Calculated properties

When HfMoTiO6 (Imm2) is calculated with PBE, the mass per unit volume is 7.569 g/cm3, the average nearest-neighbor distance is 2.121 Å, the a is 3.513 Å, the unit cell dimension b is 4.965 Å, the lattice parameter c is 10.52 Å and the average distance from the Mo site to its 8 nearest neighbors is 2.141 Å.
When FeB (Pnma) is measured, the density is 6.73 g/cm³ (orthorhombic) and a = 5.51, b = 2.95, c = 4.06 Å (powder, room-temperature XRD, on the paper's own axes). When iron monoboride (Pnma) is calculated with PBEsol, the mass per unit volume is 7.156 g/cm3, the average nearest-neighbor distance is 1.955 Å, the a is 5.318 Å, the unit cell dimension b is 2.939 Å, the lattice parameter c is 3.958 Å and the average distance from the Fe site to its 7 nearest neighbors is 2.120 Å.
When ZrCu (amorphous) is measured, the density is 7.404 g/cm³. We ran PBEsol on ZrCu (P-6m2) and found that its mass per unit volume is 7.474 g/cm3, its average nearest-neighbor distance is 2.798 Å, its a is 3.008 Å, its lattice parameter c is 4.388 Å and its average distance from the Zr site to its 12 nearest neighbors is 2.903 Å.
We ran r2SCAN on Al2TaVO8 (P2) and found that its mass per unit volume is 5.951 g/cm3, its average nearest-neighbor distance is 1.843 Å, its a is 4.434 Å, its unit cell dimension b is 5.425 Å, its lattice parameter c is 4.801 Å and its angle β between the conventional lattice vectors a and c is 90.29 °.
When Pt5ZnSi (P4/mmm) is calculated with LDA, the mass per unit volume is 17.19 g/cm3, the average nearest-neighbor distance is 2.515 Å, the a is 3.868 Å, the lattice parameter c is 6.901 Å and the average distance from the Zn site to its 12 nearest neighbors is 2.759 Å.
We ran PBEsol on NiCo3Si8 (Cmmm) and found that its mass per unit volume is 5.067 g/cm3, its average nearest-neighbor distance is 2.295 Å, its a is 7.539 Å, its unit cell dimension b is 10.65 Å, its lattice parameter c is 3.758 Å and its average distance from the Ni site to its 8 nearest neighbors is 2.328 Å.
Experimentally, ZrC (Fm-3m) has a density of 6730 kg/m³ and a = 4.7 Å. When rock-salt ZrC (Fm-3m) is calculated with PBEsol, the mass per unit volume is 6.726 g/cm3, the a is 4.672 Å and the average distance from the Zr site to its 6 nearest neighbors is 2.336 Å.
Experimentally, Ag2O (Pn-3m) has a density of 7.14 g/cm³ (298 K) and a = 4.73 Å (cuprite type). We ran PBEsol on cubic silver(I) oxide and found that its mass per unit volume is 7.396 g/cm3, its average nearest-neighbor distance is 2.037 Å, its a is 4.704 Å and its average distance from the Ag site to its 2 nearest neighbors is 2.037 Å.
When BaMn2P2 (I4/mmm) is calculated with PBEsol, the mass per unit volume is 5.785 g/cm3, the average nearest-neighbor distance is 2.452 Å, the a is 3.753 Å, the lattice parameter c is 12.60 Å and the average distance from the P site to its 4 nearest neighbors is 2.246 Å.
When MnAl2TiO6 (R3) is calculated with PBEsol, the mass per unit volume is 4.393 g/cm3, the average nearest-neighbor distance is 1.894 Å, the a is 4.950 Å, the lattice parameter c is 13.51 Å and the average distance from the Al site to its 6 nearest neighbors is 1.921 Å.
We ran PBE on NaLiNb2S6 (R3) and found that its mass per unit volume is 3.231 g/cm3, its average nearest-neighbor distance is 2.379 Å, its a is 6.528 Å, its lattice parameter c is 17.05 Å and its avg. 1NN shell distance (S site) is 2.306 Å.
When Pb2PtMoCl12 (C2/m) is calculated with PBE, the mass per unit volume is 3.700 g/cm3, the average nearest-neighbor distance is 2.427 Å, the a is 7.860 Å, the unit cell dimension b is 10.56 Å, the lattice parameter c is 12.27 Å and the angle β between the conventional lattice vectors a and c is 94.88 °.
We ran PBE on GaAl2BN4 (Aem2) and found that its mass per unit volume is 4.132 g/cm3, its average nearest-neighbor distance is 1.735 Å, its a is 6.025 Å, its unit cell dimension b is 6.028 Å and its lattice parameter c is 8.433 Å.
We ran rVV10 on InAuB2C2 (P-3m1) and found that its mass per unit volume is 7.745 g/cm3, its average nearest-neighbor distance is 2.010 Å, its a is 2.799 Å, its lattice parameter c is 11.30 Å and its average distance from the Au site to its 6 nearest neighbors is 2.799 Å.
When Si (Fd-3m) is measured, the density is 2.33 g/cm³ (cubic, 298 K) and a = 5.43 Å (face-centred cubic). When diamond cubic silicon (Fd-3m) is calculated with r2SCAN, the mass per unit volume is 2.312 g/cm3, the average nearest-neighbor distance is 2.357 Å, the a is 5.444 Å and the average distance from the Si site to its 4 nearest neighbors is 2.357 Å.
We ran r2SCAN on C15 Laves phase BaPd2 (biaxial ε∥ = +2.4%, (001) plane) and found that its mass per unit volume is 8.873 g/cm3, its average nearest-neighbor distance is 2.971 Å, its min. Ba–1NN distance is 3.258 Å, its first-shell Ba bond distance (max.) is 3.494 Å and its strain along the (001) plane normal is -3.000 %.
We ran rev-vdW-DF2 on SrGeCl4 (P4/nmm) and found that its mass per unit volume is 3.327 g/cm3, its average nearest-neighbor distance is 2.674 Å, its a is 5.154 Å, its lattice parameter c is 11.35 Å and its average distance from the Sr site to its 13 nearest neighbors is 3.409 Å.
When EuO (Fm-3m) is measured, the density is 8.197 g/cm³. When europium(II) oxide (R3m) is calculated with PBEsol (remark: not the ground state), the mass per unit volume is 7.142 g/cm3, the average nearest-neighbor distance is 2.329 Å, the a is 3.800 Å, the lattice parameter c is 9.371 Å and the average distance from the Eu site to its 4 nearest neighbors is 2.332 Å.
We ran PBEsol on NbCrCSi (Pmm2) and found that its mass per unit volume is 6.378 g/cm3, its average nearest-neighbor distance is 2.198 Å, its a is 2.710 Å, its unit cell dimension b is 2.744 Å, its lattice parameter c is 6.477 Å and its average distance from the Cr site to its 4 nearest neighbors is 2.040 Å.
Measurements on Bi (R-3m) find a density of 9.78 g/cm³. When Bi (Im-3m) is calculated with PBE, the mass per unit volume is 11.02 g/cm3, the average nearest-neighbor distance is 3.445 Å, the a is 3.978 Å and the shortest Bi–X distance (X any atom) is 3.445 Å.
In experiments on Sb (α, R-3m), the density is 6697 kg/m³ (298 K). When antimony (I41/amd) is calculated with PBEsol, the mass per unit volume is 7.170 g/cm3, the average nearest-neighbor distance is 3.102 Å, the a is 6.004 Å, the lattice parameter c is 3.129 Å and the average distance from the Sb site to its 8 nearest neighbors is 3.286 Å.
We ran PBEsol on ZrHfSiN (R3m) and found that its mass per unit volume is 8.638 g/cm3, its average nearest-neighbor distance is 2.365 Å, its a is 3.220 Å, its lattice parameter c is 20.03 Å and its average distance from the Zr site to its 3 nearest neighbors is 2.271 Å.
Measurements on BaSnO3 (Pm-3m) find a density of 7.232 g/cm³ (perovskite type, X-ray cell volume) and a = 4.13 Å (powder XRD). When cubic barium tin oxide is calculated with PBEsol, the mass per unit volume is 7.193 g/cm3, the average nearest-neighbor distance is 2.233 Å, the a is 4.125 Å and the average distance from the Sn site to its 6 nearest neighbors is 2.062 Å.
When CdZnSSe (Pmm2) is calculated with PBE, the mass per unit volume is 4.877 g/cm3, the average nearest-neighbor distance is 2.460 Å, the a is 4.069 Å, the unit cell dimension b is 4.117 Å, the lattice parameter c is 5.871 Å and the average distance from the Cd site to its 6 nearest neighbors is 3.075 Å.